optB86b-vdW predicts that Ca₂Pt₃Ag in R-3m, rhombohedral has a DOS within ~0.2 eV of E_F of 0.560 states/eV per atom. r2SCAN+D3(BJ) predicts that As₃PO₄F₄ in P1, triclinic has a bulk elastic modulus of 14 GPa. HSE06+D3(BJ) gives Pt3STe5 in R3 a volume per atom of 22.1 Å³/atom. SevenNet-0 (machine-learned potential) gives Pt₃Sb in P6₃/mmc, hexagonal a volume per atom of 17.2 Å³/atom. r2SCAN+rVV10 predicts that Mg₂Hg₂ZnS₅ in R3m, rhombohedral (-2.25% biaxial strain in the (11-20) plane) has an E_strain of 6.624 meV per atom and an average in-plane stress (tensile positive) of -1.999 GPa. r2SCAN+D3(BJ) predicts that Zr₃Se₂SH₃Cl₃ in Cm, monoclinic has an average distance from S to its 6 nearest neighbors of 2.598 Å and an average distance from Se to its 6 nearest neighbors of 2.706 Å. B1WC gives CdZrSeO₆ in P312, trigonal (on the lattice of CdTiSeO6) a calculated minimum direct band gap of 3.607 eV. PET-MAD-S 1.6+D3(BJ) (machine-learned potential) predicts that CsPbTlCl6 in P312 has an E_f of -1.42 eV atom⁻¹. DFT (PBEsol) gives delafossite CuGaO2 in R-3m (at 5 GPa) a volume per atom of 10.6 Å³/atom. Experimentally, CuGaO2 (R-3m) at ambient pressure has a volume of 11.32 Å³/atom (diffraction). MACE-MPA-0 (machine-learned potential) gives SnPbGe₂ in Pmc2₁, orthorhombic an E_f of 0.13 eV atom⁻¹. DFT-LDA predicts that MoRh₂Si in P4/mmm, tetragonal has a DOS within ~0.4 eV of E_F of 0.640 states/eV per atom. rVV10 predicts that Sb2O3 in P21/c (-2.4% biaxial strain in the (010) plane) has a longest O–X distance (X = first-shell neighbor) of 2.467 Å and an ε_⊥ (normal to the (010) plane) of 3.676 %. r2SCAN meta-GGA predicts that AgSnF₆ in P-1, triclinic (+1.5% biaxial strain in the (001) plane) has a softest optical mode frequency at q = 0 (negative if unstable) of 81.90 cm⁻¹. AM05 predicts that SrAuP in P-6m2, hexagonal has a DOS within ~0.2 eV of E_F of 0.285 states/eV per atom, an average band velocity magnitude at E_F of 4.079 10⁵ m/s, a VRH shear modulus G of 39.69 GPa, a polycrystalline Young's modulus (Hill) of 100.4 GPa, an elastic stiffness constant C11 of 153.7 GPa and an elastic stiffness constant C12 of 66.76 GPa. r2SCAN meta-GGA gives ZrAg5 in P-62m a 300 K lattice-scattering resistivity in the basal plane of 20.17 μΩ·cm, a c-axis resistivity due to electron-phonon scattering at 300 K of 32.83 μΩ·cm, an electron-phonon coupling strength λ of 0.401 and an electron mean free path at 300 K of 5.752 nm. PET-MAD-S 1.6 (machine-learned potential) predicts that Fr₂Na₃I₂Cl₃ in Cm, monoclinic has a volume per atom of 36.8 Å³/atom.